| Crystal | Space group | System | Theory | Calculated bandgap energy [eV] | experimental value |
|---|---|---|---|---|---|
| SrSbBiO6 | P312 | uniaxially strained by +1.5% along [11-20] | r2SCAN meta-GGA | 2.20 | - |
| PdBaP2 | Cmcm | - | DFT (PBEsol) | 0.00 | - |
| MgCdSSe | R3m | - | HSE06 hybrid DFT | 2.20 | - |
| FeIr3 | P4/mmm | - | PBEsol+DMFT | 0.00 | - |
| orthorhombic stannous sulfide | Pnma | - | r2SCAN-L | 1.13 | band gap 1.16 eV (orthorhombic (GeS-type, Pnma), single crystal, 20 K, x-polarised optical absorption) |
| WO2 | R3m | - | HSE06+D3(BJ) | 1.62 | - |
| beryllium monoxide | P42/mnm | under biaxial strain of +1.2% in the (100) plane | RS-DDH | 10.39 | unstrained BeO (wurtzite, P63mc): band gap 10.6 eV |
| Sr2STe | R-3m | keeping the Ca2STe lattice | vdW-DF2 | 1.38 | - |
| GaTiSc2O | P4/mmm | - | r2SCAN+D3(BJ) | 0.00 | - |
| Ge2Si3 | R3m | - | DFT-LDA | 0.47 | - |
| Cu3SrSi2 | P6/mmm | - | HSE06 hybrid DFT | 0.00 | - |
| MoWNbS6 | Cm | - | HSE06+D3(BJ) | 0.00 | - |
| La2GaCoO6 | R-3 | on the lattice of La2InGaO6 | HSE06 hybrid DFT | 2.34 | - |
| Ga2InSbAs4 | Pmm2 | - | DFT (PBEsol) | 0.00 | - |
| bismuth orthoniobate | Cmc21 | under biaxial strain of +2% in the (001) plane, other dimensions fixed | r2SCAN+D3(BJ) | 2.70 | unstrained BiNbO4 (phase not stated): band gap 3.5 eV |
| Cd5SSeTe3 | R3m | - | HSE06 hybrid DFT | 1.01 | - |